Simulation summary

HfAg2Zn (#225); DFT (r2SCAN); mean atomic volume 17.3 Å³/atom
Hf2RhGe2 (P4/mbm); DFT (r2SCAN); mean Bader basin volume V_Bader of Hf 14.7 Å³; mean Bader basin volume V_Bader of Rh 20.4 Å³; mean Bader basin volume V_Bader of Ge 17.8 Å³
Cu3InTiTe4 (#11); r2SCAN+rVV10 shifted to the HSE06 gap; refractive index n along [010] at λ = 589 nm 4.30; n (λ = 589 nm, E at 27° to c) 4.69; principal refractive index at 589 nm (11° from a) 5.31
chalcopyrite silver selenogallate; hybrid DFT (HSE06); calculated direct band gap 1.44 eV; calculated SOC-corrected band gap 1.40 eV [lab value: band gap = 1.77 eV (optical transmission edge), band gap = 1.8 eV (chalcopyrite, 298 K, direct)]
Mg2Pd3Cu2 (#12); DFT (r2SCAN); imaginary part of the dielectric constant due to interband transitions at 3 eV 8.0; imaginary part of the dielectric constant due to interband transitions at 5 eV 5.1
Cs2AgCeCl6 (#225); r2SCAN+U; mean atomic volume 32.7 Å³/atom
YAuGa (#12); DFT (r2SCAN); orbital-resolved DOS at EF for Y 4d (eV⁻¹ per Y atom) 0.51; orbital-resolved DOS at EF for Au 5d (eV⁻¹ per Au atom) 0.063; orbital-resolved DOS at EF for Ga 4s (eV⁻¹ per Ga atom) 0.024; orbital-resolved DOS at EF for Ga 4p (eV⁻¹ per Ga atom) 0.30
Sc2Ru6BC (#225); DFT (r2SCAN); 450 nm reflectance 55 %; 550 nm reflectance 41 %; 633 nm reflectance 43 %; 650 nm reflectance 44 %